r²SCAN predicts that Al1 Cd1 In1 O4 [R3m, rhombohedral] (at 5 GPa) has a theoretical bandgap energy of 1.48 eV.
PBEsol gives Co1 Fe2 [Fmmm, orthorhombic] (+1.5% biaxial strain in the (010) plane) a theoretical bandgap energy of 0.00 eV.
PBE predicts that Ge2 Ni1 Pt1 [Pmn21, orthorhombic] (-3% uniaxial strain along [010]) has a theoretical bandgap energy of 0.00 eV.
SCAN gives Fe5 Pt3 [Im-3m, cubic] (on the lattice of Fe5Ni3) a theoretical bandgap energy of 0.00 eV.
When Al1 O4 P1 (phase not stated) is measured, the optical gap is 8.1 eV. GW (G0W0 from LDA) predicts that Al1 O4 P1 [I-4, tetragonal] has a theoretical bandgap energy of 9.08 eV.
GW (G0W0 from PBE) predicts that AlScO3 [P3m1] has a theoretical bandgap energy of 5.46 eV.
In experiments on Ba2BiNbO6 (double perovskite, R-3), the band gap is 2.8 eV (film, 300 K, UV-vis-NIR absorption). HSE06@PBE gives Ba2BiNbO6 [Pmm2] a theoretical bandgap energy of 2.69 eV.
HSE06@PBE predicts that calcite-type SrCO3 (-1.5% uniaxial strain along [1-100]) has a theoretical bandgap energy of 6.56 eV.
HSE06 gives LiPS3 [C2/m] a theoretical bandgap energy of 2.84 eV.
HSEsol predicts that Cd2 S1 Se1 [P4/mmm, tetragonal] (+0.8% uniaxial strain along [001]) has a theoretical bandgap energy of 0.27 eV.
Experimentally, unstrained CeO2 (fluorite, Fm-3m) has a band gap of 3.2 eV (single crystal, UV-visible absorption). LDA predicts that ceria (CeO2) [Fm-3m] (-1% biaxial strain in the (111) plane) has a theoretical bandgap energy of 1.94 eV.
r²SCAN gives YZrPt4 [F-43m] a theoretical bandgap energy of 0.00 eV.
HSEsol predicts that Cr1 Mo1 O5 S1 [Pm, monoclinic] (-0.5% biaxial strain in the (001) plane) has a theoretical bandgap energy of 2.15 eV.
SCAN gives PdNi5Al6 [C2/m] (+1.5% biaxial strain in the (010) plane) a theoretical bandgap energy of 0.00 eV.
LDA predicts that MnFePtNi [Pmmm] (+2.4% biaxial strain in the (001) plane, other dimensions held) has a theoretical bandgap energy of 0.00 eV.
As measured, unstrained CdF2 (cubic fluorite, Fm-3m) has a band gap of 8.0 eV. GW (G0W0 from PBE) gives cubic CdF2 (on the lattice of CaF2) a theoretical bandgap energy of 5.50 eV.
As measured, unstrained GaAs0.6P0.4 (alloy, F-43m) has a band gap of 1.91 eV (300 K). HSE06@PBE gives As3 Ga5 P2 [Cm, monoclinic] (+4.5% uniaxial strain along [100]) a theoretical bandgap energy of 1.34 eV.
In the lab, unstrained As1 Ga2 P1 (alloy, F-43m) shows a band gap of 2.0 eV (300 K). PBEsol predicts that As1 Ga2 P1 [Cm, monoclinic] (+0.8% uniaxial strain along [001]) has a theoretical bandgap energy of 0.87 eV.
optB88-vdW gives Al1 Cr2 N3 Ti2 [P63mc, hexagonal] (-3% biaxial strain in the (0001) plane) a theoretical bandgap energy of 0.00 eV.
HSE06@PBE predicts that Mo1 O9 W2 [Cmmm, orthorhombic] (remark: doubtful: the step to a band edge, which was taken from another method's bands, may not hold here) has a theoretical bandgap energy of 1.78 eV.
HSE06@PBE gives SbBN2 [P-3m1] (+4.5% uniaxial strain along [0001]) a theoretical bandgap energy of 2.36 eV.
LDA gives As1 Fe2 La1 N1 [Cmcm, orthorhombic] (+2% biaxial strain in the (100) plane) a theoretical bandgap energy of 0.00 eV.
Experiment gives CuBr (zincblende, F-43m) a band gap of 3.0 eV (direct, approximate). GFN1-xTB (tight binding) gives CuBr [Pa-3] a theoretical bandgap energy of 1.26 eV.
In experiments on Mo0.5W0.5Se2 (monolayer, P63/mmc), the optical gap is 1.57 eV (monolayer, 300 K, photoluminescence). WC predicts that Mo1 Se4 W1 [P-6m2, hexagonal] (+2.4% biaxial strain in the (0001) plane, other dimensions held) has a theoretical bandgap energy of 0.72 eV.
In experiments on GaP (F-43m), the band gap is 2.26 eV (approximate). GW (G0W0 from PBE) gives zinc-blende GaP [F-43m] a theoretical bandgap energy of 2.21 eV.
PBE+U gives Hf1 O8 Ti2 V1 [Cm, monoclinic] (+3% biaxial strain in the (001) plane, other dimensions held) a theoretical bandgap energy of 1.69 eV.
mBJ predicts that O7 Sc1 Si2 Y1 [C2, monoclinic] has a theoretical bandgap energy of 6.11 eV.
r²SCAN predicts that a two-dimensional (2D) nanosheet of F8 Pb1 Sn1 has a theoretical bandgap energy of 2.93 eV.
optB88-vdW predicts that Pt4GeSi3 [Pmc21] has a theoretical bandgap energy of 0.00 eV.
r2SCAN+D4 predicts that Ca1 Cs1 H3 [Pm-3m, cubic] (+2% biaxial strain in the (111) plane) has a theoretical bandgap energy of 3.62 eV.
PBE predicts that GeZrO3 [Amm2] has a theoretical bandgap energy of 2.54 eV.
PBE gives HfZrGe2O8 [I-4] (-1.5% uniaxial strain along [110]) a theoretical bandgap energy of 3.91 eV.